K2 Nb1 O6 Ta1 (space group Pm), -4.5% biaxial strain parallel to (001), zero out-of-plane strain by HSE06@PBE → calculated band gap 3.76 eV [expt.: unstrained KTa0.5Nb0.5O3 (alloy): band gap = 3.6 eV]
33R-SiC by PBEsol → unit-cell parameter a 3.079 Å, lattice constant c 83.09 Å, calculated density 3.221 g/cm³, avg. NN distance rNN 1.885 Å, shortest center-to-vertex distance in the C coordination polyhedron 1.884 Å, largest C–ligand distance in the first coordination shell 1.894 Å [expt.: a = 3.073, c = 82.94 Å (33R); SiC (phase not stated): density = 3.21 g/cm³ (platelets)]
LaAl6 (space group Pm-3m) by LDA (remark: doubtful: the cell is unstable against strain in DFT) → stiffness matrix element C11 97.37 GPa, stiffness matrix element C12 13.55 GPa, stiffness matrix element C44 -22.77 GPa
hexagonal LiI by HSE06+D3(BJ) → calculated smallest valence-to-conduction band gap at the same k-point 5.373 eV [expt.: LiI (P63mc): optical gap = 6.12 eV (film, exciton spectrum)]